We ran DFT (PBEsol) on Hf3FeCo2Pt6 intermetallic (space group C2/m) (remark: doubtful: it relaxed to a cell whose proportions differ from the given one's by over 8%) and found that its bulk modulus is 237 GPa.
We ran DFT (r2SCAN) on Al3PAs2 (space group Imm2) and found that its frequency of the lowest Γ-point optical mode (negative values denote imaginary frequencies) is 104.2 cm^-1, its ε∞ (isotropic average) is 7.913, its directionally averaged lattice thermal conductivity κL at room temperature is 55.30 W m-1 K-1, its mean κ_lat of the monoisotopic crystal at room temperature is 55.30 W m-1 K-1 and its directionally averaged long-wavelength refractive index is 2.813.
When Ti6PtGa intermetallic (space group Pm-3) is calculated with DFT (r2SCAN), the average DOS within approximately ±0.2 eV of the Fermi level is 1.154 states/eV per atom.
When RhNiCuGa intermetallic (space group F-43m) is calculated with DFT (PBEsol), the elastic stiffness coefficient c44 is 112.5 GPa, the Poisson's ratio (Voigt–Reuss–Hill average) is 0.350, the isotropic aggregate VP is 5.429 km s⁻¹, the aggregate shear-wave velocity VS is 2.610 km s⁻¹ and the Debye characteristic temperature from elastic data is 379.9 K.
We ran DFT (PBEsol) on KMnO2 (space group P2/c) and found that its ⟨dNN⟩ (K site, 6-fold coordination) is 2.642 Å.
We ran PBEsol+DMFT on MnP-type PdSi and found that its maximum long-time d-shell magnetic moment in the paramagnetic phase is 0.000 Bohr magnetons, its maximum short-time (τ = 0) d-shell moment is 0.780 Bohr magnetons and its m*/m_band is 1.013.
When CsAuS2 (space group P4/mbm) is calculated with DFT (PBEsol), the electron effective mass is 0.56 m_0.
When Ga3AlSbAs3 (space group Pm) is calculated with DFT (PBEsol), the formation energy is -0.26 eV per atom.
We ran DFT (PBEsol) on GaAl2BSb4 (space group P3m1) and found that its average DOS within approximately ±0.2 eV of the Fermi level is 0.053 states/eV per atom, its arithmetic mean of the Voigt and Reuss shear moduli is 32.11 GPa, its VRH Young's modulus is 81.57 GPa, its elastic stiffness coefficient c11 is 101.0 GPa, its elastic stiffness coefficient c12 is 38.24 GPa and its elastic stiffness coefficient c13 is 29.59 GPa.
When Sc3Mn2Zn intermetallic (space group P4/mmm) is calculated with DFT (r2SCAN), the total magnetic moment per atom is 1.06 μB per atom.
We ran MS2 on hexagonal YSi2 and found that its average DOS within approximately ±0.2 eV of the Fermi level is 0.578 states/eV per atom and its mean Fermi velocity ⟨vF⟩ is 7.074 10⁵ m/s.
When the nickel indium antimonide Ni4InSb (space group C2/m) is calculated with DFT (LDA), the average DOS within approximately ±0.2 eV of the Fermi level is 0.634 states/eV per atom.
We ran PBEsol+D3(BJ) on LaGaOS2 (space group Pbcm) (remark: doubtful: it includes the strain energy of another functional's geometry) and found that its formation energy is -2.07 eV per atom.
When CuAl2O4 spinel is calculated with MACE-MPA-0 (machine-learned potential), the cell volume per atom is 9.7 A^3/atom. Experimentally, it has a volume of 9.33 Å³/atom (diffraction).
We ran DFT (r2SCAN) on ZrTi4Mn intermetallic (space group P-1) and found that its a is 4.479 Å, its lattice constant b is 5.312 Å, its lattice constant c is 5.503 Å, its mass per unit volume is 5.556 g/cm3, its mean NN distance is 2.561 Å and its average distance between Zr and its 14 nearest neighbours is 3.016 Å.
We ran revTPSS on PB3O6 (space group C2) (remark: doubtful: it includes the strain energy of another functional's geometry) and found that its formation energy is -2.09 eV per atom.
When face-centered cubic Rh is calculated with DFT (PBEsol), the theoretical energy band gap is 0.00 eV. Experimentally, Rh (Fm-3m) has a band gap of 0 eV (a metal, no gap).
We ran DFT (PBEsol) on the calcium iridium boride Ca2IrB (space group R3m) and found that its formation energy is -0.38 eV per atom.
We ran GFN1-xTB (tight binding) on GaO (space group P63mc) and found that its structural energy difference relative to the Immm form is 572.2 meV/atom.
We ran SCAN on CaPdPtGa2 (space group I-4m2) (on the lattice of CaPdCuGa2) and found that its average DOS within approximately ±0.2 eV of the Fermi level is 0.463 states/eV per atom.
When the niobium vanadium boride NbVB2 (space group Pmc21) is calculated with DFT (PBEsol), the Debye characteristic temperature from elastic data is 857.1 K.
When V3Te2 (space group I4/mmm) is calculated with rVV10 (remark: without LO-TO splitting), the highest optical phonon frequency at Γ is 323 cm^-1.
We ran r2SCAN+D3(BJ) on Zr3Te2 (space group I4/mmm) and found that its cell volume per atom is 25.4 A^3/atom.
When GeSiC2 (space group P-6m2) is calculated with PBEsol+D3, the theoretical min. direct gap is 1.358 eV.